rocksalt SrO was studied in mTASK, where its calculated electronic band gap equals 5.44 eV. Experiment gives it a band gap of 5.77 eV.

RuTiAl (space group I4mm, no. 107) (under +6.75% shear between [110] and [001]) was studied in PBEsol (remark: without LO-TO splitting), where its top zone-centre optical mode equals 393 cm^-1.

ScZrNi4Ga2 (space group P-6m2, no. 187) (lattice parameters set to LaZrNi4Ga2 values) was studied in r²SCAN+rVV10, where its calculated electronic band gap equals 0.00 eV.

Within HSE06+D3(BJ), As2Sb2SeSTe4 (space group P2/m) (remark: doubtful: the gap is so narrow that the bands may be crossed or inverted) is found to have a calculated electronic band gap of 0.04 eV.

Y3InN (space group Pm-3m, no. 221) was studied in PET-OMat-S (machine-learned potential), where its aggregate compressional wave velocity VP equals 5.439 km/s, its transverse wave speed cT in a polycrystalline solid equals 3.352 km/s and its Debye temperature (elastic) equals 390.7 K.

CaSnO3 (space group R-3, no. 148) ((0001) biaxial strain, ε∥ = +2%, ε⊥ = 0) was studied in r²SCAN+D3(BJ)-ATM, where its mean high-frequency relative permittivity equals 3.635, its polarization-averaged long-wavelength refractive index equals 1.907 and its birefringence n∥ − n⊥ relative to the optic axis equals -0.105.

Within MEAM (force field), L12 VPd3 (uniaxial [111] strain of +2.25%) (remark: not the ground state) is found to have a lowest optical phonon frequency at Γ (imaginary shown as negative) of 136.1 cm^-1.

MnCoNi4 (space group Pmm2) (at 5 GPa) was studied in vdW-DF2, where its net magnetic moment μ equals 1.12 μB per atom.

Within HSE06, IrPtCuAl (space group F-43m, no. 216) is found to have a density of states within about 0.2 eV of the Fermi energy of 0.248 states/eV per atom and an average band velocity magnitude at EF of 8.925 10⁵ m/s.

SrAu2Ga (space group R-3m, no. 166) was studied in PBEsol, where its room-temperature resistivity equals 19.4 μΩ cm.

KScIn2Br6 (space group R3) was studied in r2SCAN, where its crystal density equals 3.682 g cm⁻³, its mean NN distance equals 2.831 Å, its a-axis lattice constant equals 8.021 Å and its ⟨dNN⟩ (Sc site, 6-fold coordination) equals 2.663 Å.

B11 TiAg (space group P4/nmm) (+2.4% uniaxial strain along [110]) was studied in EAM (force field), where its atomic volume equals 17.8 Å³ per atom. As measured, unstrained TiAg (P4/mmm) has a volume of 17.17 Å³/atom (diffraction).